{"compound": "Rb2GeSe3", "space_group": "C2/m", "system": "-1.5% biaxial strain in the (001) plane", "method": "LAK", "theoretical minimum direct band gap [eV]": 2.026}
{"compound": "CuCoOS", "space_group": "Cm, No. 8", "method": "BLYP", "average DOS within approximately ±0.4 eV of the Fermi level [states/eV per atom]": 0.768, "largest on-site spin moment [μB]": 2.211}
{"compound": "Hf2Ni3Si4", "space_group": "Cmce, No. 64", "system": "+3% biaxial strain in the (001) plane", "method": "PET-MAD-S 1.6 (machine-learned potential)", "E(ε) − E(0) [meV/atom]": 22.24, "average in-plane stress (tensile positive) [GPa]": 8.488}
{"compound": "ZrMoCu6", "space_group": "Pmm2, No. 25", "method": "EAM (force field)", "mean atomic volume [Å3/atom]": 13}
{"compound": "Cu2Ga2S3Se", "space_group": "C2", "experiment": "CuGaS1.5Se0.5 (alloy, I-42d): optical gap = 2.14 eV (absorption)", "method": "WC", "theoretical minimum direct band gap [eV]": 0.507}
{"compound": "rock-salt ZrSe", "space_group": "Fm-3m", "method": "HSE06", "theoretical bandgap [eV]": 0.0}
{"compound": "Ga2AlSb3", "space_group": "P3m1, No. 156", "system": "-1% biaxial strain in the (10-10) plane", "method": "HSEsol", "theoretical minimum direct band gap [eV]": 0.736}
{"compound": "Ni4GeSi3", "space_group": "Pm", "method": "SevenNet-l3i5 (machine-learned potential)", "mean atomic volume [Å3/atom]": 13}
{"compound": "LuYOsAg", "space_group": "F-43m", "method": "PBEsol", "mean atomic volume [Å3/atom]": 20}
{"compound": "21R-SiC", "experiment": "SiC (4H, P63mc): hole mass = 1 m_e (300 K)", "method": "GFN1-xTB (tight binding)", "harmonic mean of the directional hole effective masses [m₀]": 0.886}
{"compound": "SbB3N4", "space_group": "P-6m2, No. 187", "method": "rev-vdW-DF2", "average DOS within approximately ±0.2 eV of the Fermi level [states/eV per atom]": 0.300}
{"compound": "SiO2", "space_group": "I4_1/amd, No. 141", "system": "+3% biaxial strain in the (100) plane", "method": "BKS (force field)", "E(ε) − E(0) [meV/atom]": 27.33, "average in-plane stress (tensile positive) [GPa]": 16.62}
{"compound": "InGaS3", "space_group": "R3c, No. 161", "method": "MACE-MPA-0 (machine-learned potential)", "shear modulus (VRH average) [GPa]": 10.75, "Hill Young's modulus EH [GPa]": 30.41, "second-order elastic constant C11 [GPa]": 97.21, "second-order elastic constant C12 [GPa]": 76.70, "second-order elastic constant C13 [GPa]": 27.14, "second-order elastic constant C33 [GPa]": 90.01}
{"compound": "Sr2NbTiO6", "space_group": "P4/mmm, No. 123", "method": "PBEsol", "average DOS within approximately ±0.2 eV of the Fermi level [states/eV per atom]": 0.199}
{"compound": "Cd3F2Br2Cl2", "space_group": "Fmmm, No. 69", "method": "WC", "theoretical bandgap [eV]": 2.0}
{"compound": "rutile MoO2", "space_group": "P4_2/mnm, No. 136", "method": "PBEsol", "remark": "doubtful", "largest on-site spin moment [μB]": 1.025}
{"compound": "GeWO5", "space_group": "Pmma", "system": "+0.5% uniaxial strain along [100]", "method": "MACE-MPA-0 (machine-learned potential)", "E(ε) − E(0) [meV/atom]": 0.199, "uniaxial stress (+ tensile, − compressive) [GPa]": 1.119}
{"compound": "Rb2Mg8YLuSb8", "space_group": "C2/m", "method": "PBEsol", "mean atomic volume [Å3/atom]": 29}
{"compound": "InGa2P2As", "space_group": "P3m1, No. 156", "system": "at 4 GPa", "method": "MS2", "theoretical bandgap [eV]": 0.9}
{"compound": "Pb2TiRuO6", "space_group": "Pmm2, No. 25", "system": "+0.8% biaxial strain in the (001) plane", "method": "HSE06", "largest on-site spin moment [μB]": 1.093}
{"compound": "Rb6Cl5Br", "space_group": "Cmmm, No. 65", "method": "PBE", "remark": "doubtful", "harmonic mean of the directional hole effective masses [m₀]": 1.460}
{"compound": "NbSSe", "space_group": "P-6m2, No. 187", "method": "GFN1-xTB (tight binding)", "mean atomic volume [Å3/atom]": 16}
{"compound": "WMo2ReSe8", "space_group": "P-6m2", "system": "-1% biaxial strain in the (0001) plane", "method": "PBE+D3(BJ)", "mean atomic volume [Å3/atom]": 19}
{"compound": "Hg2Sb2Te5", "space_group": "P-3m1, No. 164", "method": "PET-OMat-S (machine-learned potential)", "remark": "doubtful: it includes the strain energy of another functional's geometry", "E_f [eV/atom]": -0.1}
{"compound": "W3MoSe4Te4", "space_group": "Pm", "system": "+2.4% shear strain between [001] and [010]", "method": "rVV10", "E(ε) − E(0) [meV/atom]": 0.647, "shear stress τ [GPa]": 0.340}
{"compound": "wurtzite GaAs", "system": "+2% biaxial strain in the (10-10) plane", "experiment": "unstrained GaAs (P63mc): a = 3.989, c = 6.564 Å (powder); unstrained GaAs (zincblende, F-43m): density = 5.32 g/cm³ (300 K)", "method": "PBEsol", "lattice parameter c [Å]": 6.706, "crystal density [g/cm³]": 5.153, "average nearest-neighbor distance [Å]": 2.454, "d_min(Ga–first shell) [Å]": 2.454, "d_max from Ga to its first coordination shell [Å]": 2.497, "lattice strain perpendicular to the (10-10) planes [%]": -1.054}
{"compound": "LaScBiAlO6", "space_group": "R3", "system": "-3.6% uniaxial strain along [1-100], other dimensions held", "method": "PET-OMAD-S (machine-learned potential)", "E(ε) − E(0) [meV/atom]": 13.66, "uniaxial stress (+ tensile, − compressive) [GPa]": -9.376}
{"compound": "PtNiGeSi", "space_group": "Pm", "method": "PET-OMat-S (machine-learned potential)", "mean atomic volume [Å3/atom]": 14}
{"compound": "Pb2ZrHfO6", "space_group": "Pmm2, No. 25", "method": "rSCAN", "remark": "doubtful", "harmonic mean of the directional hole effective masses [m₀]": 0.599}
{"compound": "Hf2Ta3NbC6", "space_group": "Pm, No. 6", "system": "-3% biaxial strain in the (001) plane", "method": "LDA", "average DOS within approximately ±0.4 eV of the Fermi level [states/eV per atom]": 0.290}
{"compound": "ZrSnS4", "system": "isolated sheet", "method": "WC", "theoretical bandgap [eV]": 0.2}
{"compound": "CuBr-IV", "space_group": "P4/nmm, No. 129", "experiment": "CuBr (F-43m): volume = 23.09 Å³/atom (diffraction)", "method": "PBE+D3(BJ)", "mean atomic volume [Å3/atom]": 21}